| formula | space group | case | functional | remark | result | experimental value |
|---|---|---|---|---|---|---|
| trigonal ordered Mg0.25Hg0.25Zn0.5S(11-20) surface | P3m1, No. 156 | 3.9 Å film | HSE06@PBE | - | conduction band minimum below the vacuum level 3.42 eV | - |
| ordered GaTe0.5Se0.5 | - | sheet | GGA-PBEsol | doubtful | conduction band minimum below the vacuum level 4.07 eV | - |
| W2AlN | P63/mmc | neutral W vacancy, 32-atom cell, from the pure elements | LDA | doubtful: it includes the strain energy of another functional's geometry | ΔEf 0.54 eV | - |
| In2TeSe | - | sheet | HSEsol | - | calculated largest eigenvalue gap in the neighborhood of the Fermi level 1.794 eV; calculated highest occupied to lowest unoccupied eigenvalue gap 1.794 eV | - |
| monoclinic InSe | - | sheet, 2 layers | HSE06@PBE | - | conduction band minimum below the vacuum level 3.66 eV | InSe (layered, R3m): electron affinity 4.45 eV (few layers) |
| Li2Ga2SeS3 | Cm | - | GGA-PBEsol | - | formation energy -0.85 eV atom⁻¹ | - |
| orthorhombic SiC(100) surface | Pmma, No. 51 | 6.0 Å film | r²SCAN | - | electron work function 4.40 eV | SiC (4H, P63mc): work function 4.5 eV |
| SnSi5C6 | P3m1 | B substituting for C (site 1 of 6), 1 in 18 | WC | doubtful | total spin magnetic moment of the cell 0.203 Bohr magnetons; largest atomic spin magnetic moment 0.046 Bohr magnetons | - |
| rhombohedral InTe | R3m, No. 160 | - | PET-MAD-S 1.6+D3(BJ) (machine-learned potential) | - | formation energy -0.47 eV atom⁻¹ | InTe (I4/mcm): formation enthalpy -71.2 kJ/mol (298.15 K, direct synthesis in a calorimetric bomb) |
| orthorhombic ordered Mg0.875Zn0.125O | Cmmm, No. 65 | neutral Mg vacancy defect (site 3 of 3), 32-atom cell | mBJ | - | total spin magnetic moment of the cell 2 Bohr magnetons; largest atomic spin magnetic moment 0.427 Bohr magnetons | - |
| Sc3InAlN5 | Imm2 | (010) surface, 6.7 Å film | r²SCAN | - | nearest-neighbor distance averaged over all atoms 2.168 Å; geometric slab thickness excluding atomic radii 4.660 Å; closest atom–atom distance 2.047 Å | - |
| cubic ordered CdSe0.25S0.75 | P-43m, No. 215 | - | LDA (VWN) | doubtful: it includes the strain energy of another functional's geometry | mixing energy relative to CdSe and CdS in the F-43m structure 4.671 meV per atom | - |
| Ti3In | - | (0001) film, about 7 Å thick | GGA-PBEsol | - | density of states N(E) averaged over approximately EF ± 0.2 eV 2.212 states/eV per atom | - |
| monoclinic In2SnSiO7 | Cm, No. 8 | - | GGA-PBEsol | - | cell volume per atom 13.3 Å3/atom | - |
| orthorhombic AlBN2(010) surface | Pmc2_1, No. 26 | 15.0 Å film | TPSS | - | conduction band minimum below the vacuum level 3.04 eV | - |
| TiMoSi2 | P-6m2 | (010) surface, 7.3 Å film | PET-OMat-S (machine-learned potential) | - | surface energy σ 1.89 J/m2 | - |